Calculated properties

At the DFT-PBEsol level, Ru₄Co₂MnNi (space group Amm2, no. 38) shows a V/N of 11.8 Å³/atom. According to PET-MAD-S 1.6 (machine-learned potential), AsSbSeTe₂ (space group C2, no. 5) (1 GPa) (remark: doubtful: it relaxed to a cell whose proportions differ from the given one's by over 8%) has a V/N of 31.8 Å³/atom. At the CHGNet 0.3.0 (machine-learned potential) level, BaEuAg₂Cu₂Ge₄ (space group C222, no. 21) shows a V/N of 21.0 Å³/atom. At the DFT-PBEsol level, CoAgCu₂ (space group P2/m, no. 10) shows a V/N of 12.6 Å³/atom. At the DFT-PBEsol level, FePtF6 (space group P-31c) (no spin) shows a V/N of 11.0 Å³/atom. At the HSE12s level, VCo₂Pb (space group Fm3̄m, no. 225) (remark: doubtful) shows a V/N of 17.4 Å³/atom. According to r²SCAN+D3(BJ), InGaSTe (space group R3m, no. 160) has a V/N of 28.5 Å³/atom. According to PET-MAD-S 1.6 (machine-learned potential), InSb (space group Pmna) (-3% uniaxial strain along [001]) has a V/N of 27.5 Å³/atom. Experimentally, unstrained InSb (F-43m) has a volume of 33.85 Å³/atom (diffraction). According to SevenNet-l3i5 (machine-learned potential), V₅CrFe₄ (space group P4/mmm, no. 123) has a V/N of 12.3 Å³/atom. According to MACE-MPA-0 (machine-learned potential), LaPtGe (space group P6₃/mmc, no. 194) has a V/N of 23.5 Å³/atom. According to DFT-PBEsol, Si₂SO₃ (space group C2, no. 5) (C2-ordered, unlike-pair fraction 54%) has a V/N of 16.7 Å³/atom. At the DFT-PBEsol level, Fe₆GaGe (space group P6̄m2, no. 187) (-3% biaxial strain parallel to (0001)) shows a V/N of 11.0 Å³/atom. According to PET-OMAD-S+D3(BJ) (machine-learned potential), TeSe3O8 (space group Pm) has a V/N of 13.7 Å³/atom. At the PET-OMat-S (machine-learned potential) level, NbMo3 (space group Immm) shows a V/N of 16.4 Å³/atom. According to DFT-PBEsol, SrGeBr6 (space group R-3m) has a V/N of 35.7 Å³/atom. According to DFT-PBEsol, SrAcFeO₄ (space group I4mm, no. 107) (parallel spin configuration) has a V/N of 13.5 Å³/atom. According to DFT (LDA), Mg₈S₃Se₄Te (space group P4/mmm, no. 123) has a V/N of 19.7 Å³/atom. At the BEEF-vdW level, SmCo₂P₂ (space group I4/mmm, no. 139) shows a V/N of 14.9 Å³/atom. According to MACE-MPA-0 (machine-learned potential), Co₂NiIn₃ (space group I4/mmm, no. 139) (I4/mmm-ordered, unlike-pair fraction 67%) has a V/N of 15.4 Å³/atom. According to DFT (r2SCAN), Zr2PdCu (space group P4/mmm) (+2% uniaxial strain along [110]) has a V/N of 18.0 Å³/atom. At the hybrid DFT (HSE06) level, Ba₂Ir₂Al₇Tl (space group P2/m, no. 10) shows a V/N of 22.1 Å³/atom. At the DFT-PBEsol level, Sr₂CaSe₃ (space group Cmcm, no. 63) shows a V/N of 28.5 Å³/atom. At the hybrid DFT (HSE06) level, Cd₂SnSe₃S (space group Cm, no. 8) (Cm-ordered, unlike-pair fraction 50%) shows a V/N of 28.6 Å³/atom. At the DFT (r2SCAN) level, AgCu₂BiF₈ (space group I4̄, no. 82) (uniaxially strained by -1.2% along [110]) shows a V/N of 13.3 Å³/atom. At the PET-MAD-S 1.6 (machine-learned potential) level, Pd2Ge (space group P4/nmm) shows a V/N of 15.5 Å³/atom. According to DFT (r2SCAN), Co₂Cu₄Al (space group R3m, no. 160) (remark: doubtful) has a V/N of 11.7 Å³/atom. According to MACE-MPA-0 (machine-learned potential), MnFeCo₄Ga₂ (space group R3m, no. 160) (R3m-ordered, unlike-pair fraction 50%) has a V/N of 11.9 Å³/atom. At the DFT (r2SCAN) level, Pb₃CdSe₄ (space group P4/mmm, no. 123) (uniaxially strained by -4.5% along [110]) shows a V/N of 27.1 Å³/atom. At the DFT (r2SCAN) level, C40 TiSi₂ shows a V/N of 14.0 Å³/atom. In experiments on TiSi2 (Fddd), the volume is 14.14 Å³/atom (diffraction). At the DFT-PBEsol level, Mn₂Hg₂S₃Te (space group Pmmm, no. 47) (remark: not the ground state) shows a V/N of 20.7 Å³/atom. At the DFT (r2SCAN) level, AgCdF₃ (space group Pm3̄m, no. 221) shows a V/N of 16.3 Å³/atom. According to r²SCAN+rVV10, TiSn₃S₄Se₄ (space group Pm, no. 6) has a V/N of 24.1 Å³/atom.